Simulation summary

Mo2InGaO8 [#44] by r2SCAN+rVV10 => net spin moment 0.2 μB per atom
La2PtPdP2 [#187] by PET-OMat-S (machine-learned potential) => mean atomic volume 21 Å3/atom
SrPdRuGe2 [I-4m2] by HSE06 => formation energy -0.7 eV atom⁻¹
Fe3Rh [#221] by r2SCAN (remark: not the ground state; without LO-TO splitting) => highest Γ-point phonon frequency 290 cm⁻¹
Sc2Se [P4/nmm] by PBEsol => density of states N(E) averaged over approximately E_F ± 0.2 eV 0.871 states/eV per atom
TiZn5 [#10] by HSE06 => mean atomic volume 15 Å3/atom
Ti5NbRh2 [#115] by PET-OMAD-S (machine-learned potential) (remark: without LO-TO splitting) => highest Γ-point phonon frequency 289 cm⁻¹
ScPd2Au [#123] by r2SCAN => min. optical phonon freq. at Γ (imag. as negative) 117.8 cm⁻¹, phonon-induced electrical resistivity parallel to the basal plane at 300 K 17.44 uOhm cm, phonon-limited resistivity along the c axis at 300 K 10.88 uOhm cm, electron-phonon coupling parameter 0.115, electron mean free path (EMFP) at 300 K 42.73 nm
CuRhAl2 [#123] by HSE06 => computed electronic band gap 0.0 eV
Ir2Ni4In2BC [#139] by SevenNet-l3i5 (machine-learned potential) => mean atomic volume 13 Å3/atom
half-Heusler ScNiBi [F-43m] by PET-OMAD-S (machine-learned potential) (remark: without LO-TO splitting) => highest Γ-point phonon frequency 228 cm⁻¹
InGaN2 [#31] by r2SCAN => computed minimum direct energy gap 0.785 eV; vs experimental value: In0.5Ga0.5N (alloy, wurtzite, P63mc): band gap = 1.75 eV (film, 295 K, optical absorption)